Computed values

crystal; symmetry; observed; functional; calculated energy gap [eV]
Sr₂CuO₂Cl; R-3m; -; GW (G0W0@r2SCAN); 4.6
delafossite CuRhO₂; R-3m; optical gap 1.9 eV (roughly, at an unstated temperature, by diffuse reflectance, on a powder); GW (G0W0@r2SCAN); 1.8
ordered CuIn₀.₅Al₀.₅Se₂; I-4; -; GW (G0W0@r2SCAN); 1.5
MgRhF6; R-3; -; GW (G0W0@r2SCAN); 1.8